DFT results

At the DFT (PBE) level, AlInO3 (R-3c) shows a computed minimum direct band gap of 2.009 eV.

At the DFT-LDA level, chalcopyrite MgSiN₂ (I4̄2d) shows an energy relative to the Pna21 phase of 28.87 meV atom⁻¹.

At the DFT (PBE) level, In2Cu3Sn2 (C2/m) shows an E_f of 0.13 eV atom⁻¹.

According to SevenNet-l3i5 (machine-learned potential), MnFePtNi (Pmmm) has a volume of 12.7 Å3/atom.

According to HSE06@PBE, AlB₂N₃ (Cmcm) has a computed bandgap of 4.11 eV.

At the DFT (PBE) level, Pd₄VSi (Pmmn) (remark: not the ground state) shows an electronic DOS in a window of about ±0.4 eV centered on the Fermi energy of 0.885 states/eV per atom, a degree of spin polarisation around EF of 43.67 % and a maximum local spin moment of 1.349 μ_B.

At the r2SCAN meta-GGA level, AgFeC₂O₆ (R3̄) (-3% strain along [0001], no Poisson relaxation) (remark: not the ground state) shows a net magnetization of 0.50 μB per atom.

At the DFT (PBE) level, Li3P (P6/mmm) shows a computed minimum direct band gap of 1.525 eV.

According to DFT (PBEsol), NiZnSn₂ (P3̄m1) (-1% isotropic strain within the (112̄0) plane) has an electronic DOS in a window of about ±0.2 eV centered on the Fermi energy of 0.378 states/eV per atom, an average Fermi velocity of 9.049 10⁵ m/s, an E_strained − E_unstrained of 1.708 meV atom⁻¹ and a direction-averaged in-plane stress σip (positive for tension) of -1.448 GPa.

At the DFT (PBEsol) level, LaBiAl₂O₆ (P3̄m1) shows a lowest ω_opt(Γ) (< 0 if imaginary) of 67.18 cm-1.

At the DFT (PBE) level, a 2D sheet of HfVS₄ (uniaxial strain εyy = -1.6%, y in-plane and ⊥ shortest lattice vector) shows an electronic DOS in a window of about ±0.2 eV centered on the Fermi energy of 0.498 states/eV per atom, a degree of spin polarisation around EF of 93.76 %, a maximum local spin moment of 1.031 μ_B, an E_strained − E_unstrained of 2.169 meV atom⁻¹ and a 2D uniaxial stress σ (positive in tension) of -1.161 N/m.

At the DFT (PBE) level, Na₂CaOF₂ (P4/mmm) shows a volume of 17.0 Å3/atom.

At the SevenNet-l3i5 (machine-learned potential) level, Mg2InGaO5 (P63/mmc) shows a bulk elastic modulus of 134 GPa.

At the DFT (PBE) level, PbAl₂TiO₆ (I4̄2m) (at 10 GPa) shows a computed minimum direct band gap of 1.317 eV.

At the revPBE level, Ta₂S₅ (Pmmn) shows a computed bandgap of 0.77 eV.

According to rev-vdW-DF2, Hf (Fm3̄m) has a bulk elastic modulus of 104 GPa. When Hf (hcp (alpha), P63/mmc) is measured, the bulk modulus is 112.9 GPa (high-pressure XRD).

At the DFT (PBE) level, ordered AlP₀.₅As₀.₅ (R3m) shows a volume of 22.2 Å3/atom.

At the DFT (PBEsol) level, Hf₂Zr₂CN₃ (Imm2) (-2% isotropic strain within the (010) plane) shows an electronic DOS in a window of about ±0.2 eV centered on the Fermi energy of 0.257 states/eV per atom, an E_strained − E_unstrained of 21.07 meV atom⁻¹ and a direction-averaged in-plane stress σip (positive for tension) of -14.84 GPa.

At the DFT (PBEsol) level, ScGaAl2N4 (Cm) (-1.5% uniaxial strain along [010]) shows an a-axis lattice constant of 11.78 Å, a b-axis lattice constant of 3.172 Å, a lattice constant c of 5.607 Å, a volumetric mass density of 4.046 g/cm³, a nearest-neighbor distance averaged over all atoms of 1.918 Å and a minimum first-shell coordination distance d_min of Sc of 2.010 Å.

At the PET-OMAD-S+D3(BJ) (machine-learned potential) level, In₃GaSe₃S (P3m1) shows a Hill-averaged shear modulus GH of 17.62 GPa, a Young's modulus (Voigt–Reuss–Hill average) of 45.51 GPa, an elastic stiffness c11 of 75.91 GPa, an elastic stiffness c12 of 27.61 GPa, an elastic stiffness c13 of 17.44 GPa and an elastic stiffness c33 of 56.24 GPa.

According to HSE06@PBE, half-Heusler LiZnP (-1% isotropic strain within the (001) plane) has a computed bandgap of 1.91 eV. When unstrained LiZnP (half-Heusler, F-43m) is measured, the band gap is 2.04 eV.

At the DFT (PBEsol) level, AuAg₂Pd₂ (Aea2) shows a computed bandgap of 0.00 eV.

At the rev-vdW-DF2 level, B₃N₂As (P6̄m2) (at the lattice parameters of B₃N₂P) shows a nearest-neighbor distance averaged over all atoms of 1.715 Å and a mean distance d_avg of the 3 nearest atoms from the As site of 2.254 Å.

According to DFT (PBEsol), bütschliite K₂CaC₂O₆ (+1.5% uniaxial strain parallel to [11̄00]) has a computed minimum direct band gap of 4.413 eV.